NaNGeO (R3m); vdW-DF2 (remark: without LO-TO splitting); ω$_{max}$(Γ): 902 1/cm
Co6 Ta1 Ti1 (P-6m2); GGA-PBEsol; ΔH$_f$: -0.26 eV per atom
cubic diamond (C), +2% equibiaxial strain in (001); GGA-PBEsol; static k value: 5.9 [measured: unstrained C (diamond, Fd-3m): static permittivity = 5.5 (298 K)]
Br4 Cu1 K2 (P4/mmm); GGA-PBEsol; spin polarization P close to the Fermi level: 11.87 %; arithmetic mean of the Voigt and Reuss shear moduli: 6.73 GPa; E$_{VRH}$: 16.80 GPa; c$_{11}$: 21.14 GPa; c$_{12}$: 4.23 GPa; c$_{13}$: 6.97 GPa
Al1 As1, -1.5% equibiaxial strain in (001); r²SCAN; volume: 22.5 Å³ per atom [measured: unstrained Al1 As1 (F-43m): volume = 22.67 Å³/atom (diffraction)]
O1 Zn1 (F-43m), -1.2% [110] uniaxial strain; MACE-MPA-0 (machine-learned potential); volume: 12.4 Å³ per atom [measured: unstrained O1 Zn1 (P63mc): volume = 11.90 Å³/atom (298 K, diffraction)]
ordered GeS$_{0.5}$Te$_{0.5}$ (R3m), +1.5% equibiaxial strain in (0001); rev-vdW-DF2; reciprocal of the direction-averaged inverse hole effective mass: 0.156 m0; c$_{11}$: 74.87 GPa; c$_{12}$: 42.51 GPa; c$_{13}$: 22.35 GPa; c$_{33}$: 39.84 GPa
C1 N1 Nb1 V1 (R3m), constrained to the TiNbCN lattice; GGA-PBEsol; average nearest-neighbour interatomic distance: 2.124 Å; average nearest-neighbor distance at the 6-coordinate V site: 2.139 Å